First-principles data

Formula; Space group; Method; Result; experimental value
Pd4Ba2PSi3; P4mm; PET-OMat-S (machine-learned potential); "VRH shear modulus G 41.98 GPa; Hill Young's modulus EH 106.5 GPa; single-crystal elastic constant C11 135.5 GPa; single-crystal elastic constant C12 43.94 GPa; single-crystal elastic constant C13 55.07 GPa; single-crystal elastic constant C33 111.8 GPa"; -
BeZn2Se3; Immm; MACE-MPA-0 (machine-learned potential); "VRH shear modulus G 42.39 GPa; Hill Young's modulus EH 107.0 GPa"; -
α-cristobalite-like carbon dioxide; -; r2SCAN; "VRH shear modulus G 149.0 GPa; Hill Young's modulus EH 332.8 GPa; single-crystal elastic constant C11 373.7 GPa; single-crystal elastic constant C12 28.62 GPa; single-crystal elastic constant C13 70.04 GPa; single-crystal elastic constant C33 234.6 GPa"; CO2 (solid, Pa-3): Young's modulus = 13.12 GPa (80 K)
indium(III) nitride (InN); -; rev-vdW-DF2; "VRH shear modulus G 50.71 GPa; Hill Young's modulus EH 133.8 GPa; single-crystal elastic constant C11 197.4 GPa; single-crystal elastic constant C12 96.89 GPa; single-crystal elastic constant C13 78.02 GPa; single-crystal elastic constant C33 210.3 GPa"; "C12 = 104 GPa (wurtzite, 300 K); InN (P63mc): C11 = 225 GPa (film, grazing-incidence inelastic x-ray scattering), C13 = 108 GPa (film, grazing-incidence inelastic x-ray scattering), C33 = 265 GPa (film, grazing-incidence inelastic x-ray scattering)"